Compound & Space group & Method & Result & measured \\
\hline
N5 Si2 Ti2 & P-3m1, No. 164 & r2SCAN+rVV10 & enthalpy of formation -1.52 eV per atom & - \\
Br1 I3 Se2 Zn4 & Pmm2, No. 25 & the Wannier-Mott model (on r2SCAN's masses and permittivity) & Wannier exciton Bohr radius aX 15.0 Å; excitonic binding energy EB from the Mott–Wannier model 0.099 eV & - \\
Cu2 La1 & P6/mmm, No. 191 & r2SCAN+rVV10, from the Fermi surface & average plasma frequency ωp 5.34 eV & - \\
Cs2 Pd5 Se6 & R-3m, No. 166 & r²SCAN & enthalpy of formation -0.64 eV per atom & - \\
Ho1 Na1 O6 Ti2 & Pmc2_1, No. 26 & r²SCAN & maximum thickness-mode coupling k_t² for longitudinal bulk acoustic waves 20.6 %; d33,max 26.5 pC/N; maximum longitudinal piezoelectric constant e33 4.85 C/m²; highest e31,f of a substrate-clamped film 2.93 C/m²; largest g33 over all crystal orientations 52.2 mV m/N; maximum energy harvesting figure of merit e31,f²/ε 16.9 GPa & - \\
Cu3MgS8 & C2/m & r²SCAN & lowest of the three principal plasma energies 3.28 eV; flat-surface solar absorptance 56 %; −ε1/ε2 at 633 nm 0.00; reflectance at 633 nm 11 %; T_vis (daylight, 10 nm thick film) 86 %; ΔR between polarizations at 633 nm 11 points & - \\
Br3 K1 & Pnnm, No. 58 & r²SCAN & electronic part of the relative permittivity at the r²SCAN level 3.48 & - \\
Br1 P1 S1 & Ama2, No. 40 & r2SCAN+D4 & density ρ 2.73 g/cm³; energy relative to competing phases 34 meV/atom & - \\
LiInS2 & Pna21 & HSE06+D3 & theoretical minimum direct band gap 3.47 eV; density ρ 3.57 g/cm³ & band gap 3.57 eV (orthorhombic), density 3.54 g/cm³ (orthorhombic) \\
alpha-PbO2-type MgH2 & - & r²SCAN & cell volume per atom 9.9 A^3/atom & MgH2 (P42/mnm): volume 10.27 Å³/atom (diffraction) \\
As2 Na2 Sn1 & Cmc2_1, No. 36 & r2SCAN+rVV10 & enthalpy of formation -0.42 eV per atom & - \\
C9 Ca4 S3 Sr5 & P2_1, No. 4 & r²SCAN & density ρ 3.28 g/cm³; energy relative to competing phases 65 meV/atom & - \\